Simulation summary

| crystal | space group | system | functional | remark | result | experiment |
|---|---|---|---|---|---|---|
| trigonal Re$_2$Pt$_2$Se$_5$Te$_3$ | #156 | - | rVV10 | doubtful | maximum local spin moment 1.206 μ_B | - |
| monoclinic sodium manganese oxide NaMnO$_2$ | #13 | +1.5% uniaxial strain along [001] | DFT-PBEsol | - | maximum local spin moment 3.437 μ_B; strain-induced change in total energy 0.640 meV per atom; uniaxial tensile stress (negative in compression) 1.499 GPa | unstrained NaMnO2 (C2/m): ordered moment 2.92 μB (for Mn, neutron powder diffraction) |
| C4H12Br4FeN | F-43m | - | HSE06+D3 | - | maximum local spin moment 3.948 μ_B | - |
| antifluorite K$_2$ReCl$_6$ | - | +1.5% uniaxial strain along [001] | TASK | not the ground state | maximum local spin moment 2.468 μ_B | unstrained K2ReCl6 (Fm-3m): ordered moment 2.7 μB (for Re, neutron diffraction) |
| rhombohedral iron bromide FeBr$_3$ | #148 | at 1 GPa | LAK | - | maximum local spin moment 3.930 μ_B | FeBr3 (R-3) at ambient pressure: ordered moment 4.9 μB (single crystal, for Fe, 4.8 K, single-crystal neutron diffraction) |
| orthorhombic uranium tungsten boride UWB$_4$ | #65 | +1% biaxial strain in the (001) plane | AM05+SOC | doubtful | maximum local spin moment 0.319 μ_B | - |
| trigonal Ba$_2$CoZnO$_2$S$_2$ | #156 | +2.4% biaxial strain in the (0001) plane | LAK | - | maximum local spin moment 2.556 μ_B | - |
| orthorhombic HoSCl | #59 | at 2 GPa | SOGGA | doubtful: the cells may be in different spin or electronic states, so their differences needn't come from the stated change | maximum local spin moment 3.772 μ_B | - |
| orthorhombic CoAl$_2$SO$_8$ | #65 | +0.8% biaxial strain in the (001) plane | DFT-HSE06 | - | maximum local spin moment 0.913 μ_B; strain-induced change in total energy 1.292 meV per atom; mean biaxial stress (tension positive) 3.542 GPa | - |
| Mn3HgS4 | Pmm2 | - | SCAN | not the ground state | maximum local spin moment 4.473 μ_B | - |
| trigonal calcium magnesium cobalt silicide CaMgCo$_2$Si$_2$ | #164 | at 3 GPa | SCAN+rVV10 | - | maximum local spin moment 0.639 μ_B | - |
| VPtSe3Te | Cm, no. 8 | +2% biaxial strain in the (100) plane | r²SCAN+D3(BJ) | - | maximum local spin moment 1.403 μ_B; strain-induced change in total energy 7.144 meV per atom; mean biaxial stress (tension positive) 2.481 GPa | - |
| BiCrCl6 | C2 | spins parallel | DFT-HSE06 | - | maximum local spin moment 2.783 μ_B | - |
| Mn2Cr3AlS8 | R-3m | - | r²SCAN+rVV10 | - | maximum local spin moment 4.244 μ_B | - |
| monoclinic C$_8$H$_{32}$B$_6$CrO$_2$ | #14 | at 6 GPa | DD-PBE0 | not the ground state; doubtful: the run may have ended in a false, metastable or unconverged electronic or spin state | maximum local spin moment 1.964 μ_B | - |
| CuAs2O4 | P42/mbc | - | rev-vdW-DF2 | - | maximum local spin moment 0.606 μ_B | - |